Computed values

[GGA-PBEsol] Cd2Hg3Se5 (space group R3m) (remark: without LO-TO splitting): highest-frequency Γ mode without LO–TO splitting = 187 cm⁻¹
[DFT-LDA] Zr2MoAu (space group Fm-3m), at the lattice parameters of Ti2MoAu (remark: without LO-TO splitting): highest-frequency Γ mode without LO–TO splitting = 250 cm⁻¹
[r2SCAN+rVV10] TiMn2S6 (space group P-3m1) (remark: without LO-TO splitting): highest-frequency Γ mode without LO–TO splitting = 405 cm⁻¹
[PET-OMat-S (machine-learned potential)] Ni3Sn-type Ni3In, +3% (11-20) biaxial strain (remark: without LO-TO splitting): highest-frequency Γ mode without LO–TO splitting = 256 cm⁻¹
[MACE-MPA-0+D3(BJ) (machine-learned potential)] HgPtCl6 (space group C2/m), -1.5% uniaxial strain parallel to [001] (remark: without LO-TO splitting): highest-frequency Γ mode without LO–TO splitting = 336 cm⁻¹
[GGA-PBEsol] In2Si2S3O3 (space group P1), +1% uniaxial strain parallel to [001] (remark: without LO-TO splitting): highest-frequency Γ mode without LO–TO splitting = 851 cm⁻¹
[GGA-PBEsol] Ga3Al2AsSb4 (space group R3m), -2.4% uniaxial strain parallel to [0001] (remark: without LO-TO splitting): highest-frequency Γ mode without LO–TO splitting = 335 cm⁻¹
[DFT-LDA] Ni2Ge (space group P6_3/mmc), +2% biaxial (0001) strain at constant perpendicular cell length (remark: without LO-TO splitting): highest-frequency Γ mode without LO–TO splitting = 273 cm⁻¹
[GGA-PBEsol] CaCrMnP2 (space group I-4m2), +1.5% (100) biaxial strain (remark: without LO-TO splitting): highest-frequency Γ mode without LO–TO splitting = 413 cm⁻¹
[GGA-PBEsol] hexagonal ZnSe, +1% strain along the [11-20] axis, no transverse cell relaxation (remark: without LO-TO splitting): highest-frequency Γ mode without LO–TO splitting = 212 cm⁻¹ [experimental value: unstrained ZnSe (zinc blende, F-43m): highest zone-centre phonon 205 cm⁻¹ (powder, 300 K, Raman scattering)]
[PET-OMat-S (machine-learned potential)] PtAg2Cu (space group Cmmm) (remark: without LO-TO splitting): highest-frequency Γ mode without LO–TO splitting = 212 cm⁻¹
[r2SCAN+D3(BJ)] Ba2BiNbO6 (space group C2/m), +1.6% uniaxial strain parallel to [001] (remark: without LO-TO splitting): highest-frequency Γ mode without LO–TO splitting = 752 cm⁻¹
[GGA-PBEsol] Sr4SiGeO8 (space group F222), +2.25% shear strain between [100] and [001] (remark: without LO-TO splitting): highest-frequency Γ mode without LO–TO splitting = 862 cm⁻¹
[GGA-PBEsol] RbBeP (space group P6_3/mmc) (remark: without LO-TO splitting): highest-frequency Γ mode without LO–TO splitting = 595 cm⁻¹
[PET-MAD-S 1.6 (machine-learned potential)] Y3CuAl5 (space group P-62m) (remark: without LO-TO splitting): highest-frequency Γ mode without LO–TO splitting = 301 cm⁻¹
[HISS] ZrAuCu4 (space group F-43m) (remark: without LO-TO splitting): highest-frequency Γ mode without LO–TO splitting = 323 cm⁻¹